Simulation summary

According to HISS, an isolated sheet of SnS in Cmc21 (3 layers) has a calculated smallest direct gap of 2.110 eV. Measurements on bulk SnS (α, orthorhombic) find a smallest direct gap of 1.3 eV.

At the GGA-PBEsol level, the (110) surface of HgF2 in Fm-3m (9.8 Å film) shows a calculated smallest direct gap of 1.036 eV.

At the r²SCAN level, the (100) surface of LaS2 in Pnma (8.0 Å film) (remark: doubtful: the cells may differ in a second way, such as a distortion that only some of them made, so their differences needn't come from the stated change) shows a calculated smallest direct gap of 1.989 eV.

According to HSE, CaZnSbH in R-3m has a calculated smallest direct gap of 2.182 eV.

According to HISS, GeSi2O6 in C2/c has a calculated smallest direct gap of 7.863 eV.

According to HSEsol, an isolated sheet of ordered W0.5Mo0.5S2 in Pc (2 layers) has a calculated smallest direct gap of 2.298 eV and a hole mass (harmonic mean over directions) of 1.119 m_e. In experiments on bulk W0.5Mo0.5S2 (alloy, 2H, P63/mmc), the smallest direct gap is 1.94 eV (80 K, reflectance spectroscopy).

According to LDA, the (010) surface of In4PAs3 in Cm (6.4 Å film) has a calculated smallest direct gap of 0.764 eV.

According to HSEsol, an isolated sheet of ordered WSe0.5Te1.5 in Cm (4 layers) has a calculated smallest direct gap of 0.789 eV.

According to r²SCAN, a (010)-oriented surface of KHg2AlS4 in I222 (11.2 Å film) has a calculated smallest direct gap of 2.324 eV.

According to N12, a (11-20)-oriented surface of CaHgI2 in R-3m (15.4 Å film) has a calculated smallest direct gap of 3.281 eV.

According to HSEsol, a (110)-oriented surface of PbBiO2Cl in Cmcm (15.3 Å film) has a calculated smallest direct gap of 3.213 eV. Experiment gives PbBiO2Cl (Cmcm) an optical gap of 2.45 eV (at an unstated temperature, by diffuse reflectance, on a powder).

At the HSE06+D3 level, an isolated sheet of BiSb2GaTe6 in Cm (3 layers) shows a calculated smallest direct gap of 0.786 eV.